Calculated properties

Rb₂NaAgCl₅ (Cmc2₁, No. 36); r2SCAN+rVV10; V/N 27.6 Å³/atom
Sc₅HfAu₆ (Immm, No. 71); DFT (r2SCAN); V/N 19.5 Å³/atom
vesignieite BaCu₃V₂O₈(OH)₂ (C2/m, No. 12); DFT (r2SCAN); V/N 11.6 Å³/atom [experimental value: volume 11.64 Å³/atom (diffraction)]
Tl2ScP2S7 (C2); r2SCAN+rVV10; V/N 24.1 Å³/atom
Pt₃Zn₂Ga (P-3m1, No. 164); DFT (r2SCAN); V/N 14.4 Å³/atom
CsTlSe (P4/nmm, No. 129); r2SCAN+rVV10; V/N 37.5 Å³/atom
SrLaAgTe₂S (Cmcm, No. 63); r2SCAN+rVV10; V/N 29.3 Å³/atom
BaAu₂Zn₆ (P4/mmm, No. 123); DFT (r2SCAN); V/N 18.9 Å³/atom
KCaZnF₆ (Imma, No. 74); DFT (r2SCAN); V/N 14.6 Å³/atom
La4AlSbN (Cmcm); r2SCAN+rVV10; V/N 29.2 Å³/atom
CsErSnI6 (P312); r2SCAN+rVV10; V/N 49.1 Å³/atom
CaPd₆Sn₆ (Immm, No. 71); DFT (r2SCAN); V/N 19.4 Å³/atom
Na₂AuZn₃ (R-3m, No. 166); DFT (r2SCAN); V/N 18.3 Å³/atom
LaMg₂Ni₉ (R-3m, No. 166); DFT (r2SCAN); V/N 13.4 Å³/atom
LaPd₂Al₈ (C2/m, No. 12); DFT (r2SCAN); V/N 17.9 Å³/atom
Hf₆FeIn₂ (P-62m, No. 189); DFT (r2SCAN); V/N 20.9 Å³/atom
Na4OAt2 (I4/mmm); r2SCAN+rVV10; V/N 25.4 Å³/atom
Rb₂Tl₃InCl₆ (C2/m, No. 12); r2SCAN+rVV10; V/N 33.0 Å³/atom
Sc₂AlGeC (P4/mmm, No. 123); DFT (r2SCAN); V/N 15.9 Å³/atom
LaYGaSn (Amm2, No. 38); DFT (r2SCAN); V/N 28.1 Å³/atom
BiTeO₄F (C2/m, No. 12); DFT (r2SCAN); V/N 17.4 Å³/atom
AsSCl (P2₁/c, No. 14); r2SCAN+rVV10; V/N 24.7 Å³/atom
ordered Hg₀.₅Zn₀.₅Se (R3m, No. 160); r2SCAN+rVV10; V/N 25.5 Å³/atom
Ti₃Nb₃Au (P-1, No. 2); DFT (r2SCAN); V/N 17.3 Å³/atom
Sr₂MgCu (Amm2, No. 38); DFT (r2SCAN); V/N 33.9 Å³/atom
L10 CoNi (P4/mmm); DFT (r2SCAN); V/N 10.6 Å³/atom
CsZnScF6 (Imma); DFT (r2SCAN); V/N 16.7 Å³/atom
Ca₅Sn₃ (I4/mcm, No. 140); DFT (r2SCAN); V/N 30.7 Å³/atom
La₂Co₂SnGeC (Cm, No. 8); DFT (r2SCAN); V/N 19.6 Å³/atom
HfPd5As (P4/mmm); DFT (r2SCAN); V/N 16.2 Å³/atom
C₈H₄N₈ (P2₁, No. 4); r2SCAN+rVV10; V/N 10.7 Å³/atom [experimental value: volume 11.17 Å³/atom (100 K, diffraction)]
Sc₃CoPd (Fmmm, No. 69); DFT (r2SCAN); V/N 18.4 Å³/atom